Simulation summary

PET-OMat-S (machine-learned potential) run on LaPt2Si2 [P4/nmm, #129], (100) facet, 6.5-Å-thick slab finished: surface energy = 1.11 J/m2
PET-OMat-S (machine-learned potential) run on TiMo2PtS8 [P3m1, #156], neutral vacant molybdenum site (site 2 of 2), vs. pure elements, 36 atoms/cell (remark: doubtful: it includes the strain energy of another functional's geometry) finished: defect formation energy = 5.78 eV
AM05 run on Mg3Zn3Te2Se4 [Cm] finished: hole mass (harmonic mean over directions) = 0.358 m_e, energy of mixing from MgZnTe2 and MgZnSe2 in the P3m1 structure = 6.514 meV/atom
GGA-PBE run on KCaCO3F [P-6m2, #187] finished: volume = 14.8 Å³/atom; vs measured: volume = 14.32 Å³/atom (293 K, diffraction)
TPSS run on ZrFe6Si6 [P6/mmm, #191] (remark: not the ground state) finished: net moment = 0.59 μB/atom
EAM (force field) run on FeCoPd2 [Pmmm, #47] finished: lowest optical phonon at the zone centre (negative if imaginary) = 93.09 cm⁻¹
GGA-PBE run on Y9ScIn2N12 [C2/m, #12] finished: mean distance from Sc to its 6 nearest neighbours = 2.339 Å, mean distance from In to its 6 nearest neighbours = 2.420 Å
r²SCAN run on TiSnS4 [I-4, #82], neutral vacant titanium site, supercell size: 30 atoms finished: calculated widest gap near the Fermi level = 1.175 eV, calculated gap between filled and empty levels = 1.175 eV